Computed values

formula; space group; method; remark; result; experiment
Zr2NBr2; R-3m; r2SCAN+rVV10; -; net magnetic moment μ 0.00 μB per atom; -
V9O10; P-1; r2SCAN+U; -; formation energy per atom -2.23 eV atom⁻¹; -
CaPd₅SiAs₂; Cmcm, orthorhombic; r2SCAN+rVV10; -; average volume per atom 17.5 A^3/atom; -
LiCr₅Se₈; C2/m, monoclinic; DFT-r2SCAN; -; average volume per atom 20.1 A^3/atom; -
LiVO₂F₂; P2₁, monoclinic; r2SCAN+U; the crystal is unstable; "oxidative decomposition voltage relative to lithium metal 4.11 V; onset voltage of reduction relative to lithium 4.50 V"; -
RbZnSb; P4/nmm, tetragonal; r2SCAN+rVV10; -; average volume per atom 30.3 A^3/atom; -
Co₃H₂; I4/mmm, tetragonal; DFT-PBE; -; formation energy per atom 0.12 eV atom⁻¹; -
Mg₄SiN₄; P4̄3m, cubic; DFT-r2SCAN; -; net magnetic moment μ 0.00 μB per atom; -
Li₃Ga; Pmma, orthorhombic; DFT-r2SCAN; -; "density ρ 2.24 g/cc; signed distance to the hull of all other phases (positive above) 31 meV/atom; cohesive energy per atom 2.10 eV atom⁻¹; N(E_F) 0.32 per eV per atom"; -
D019 Mn₃Ga; P6₃/mmc, hexagonal; DFT (LDA); -; "net magnetization after relaxing the spin orientations 0.00 T; energy of the FM state above the lowest magnetic order (collinear or noncollinear) 161 meV per magnetic atom"; -
MnIr; Pnma, orthorhombic; DFT-r2SCAN; -; average volume per atom 13.7 A^3/atom; MnIr (P4/mmm): volume 13.53 Å³/atom (diffraction)
AlPO₄; Cc, monoclinic; DFT-r2SCAN; -; net magnetic moment μ 0.00 μB per atom; -
BaTiS₃; P6₃mc, hexagonal; r2SCAN+rVV10; -; average volume per atom 22.9 A^3/atom; BaTiS3 (P63/mmc): volume 22.92 Å³/atom (diffraction)
MnV₆O₇; R3̄, rhombohedral; r2SCAN+U; -; "highest magnetic moment on any atom 4.21 μ_B; saturation magnetization 0.00 T; energy gain of the FM state over the most stable alternative spin configuration -267 meV per magnetic atom"; -
CrSeO₄; Pm, monoclinic; DFT-r2SCAN; -; formation energy per atom -1.23 eV atom⁻¹; -
CsZnSb; P6₃/mmc, hexagonal; DFT-HSE06; -; computed minimum direct energy gap 1.14 eV; -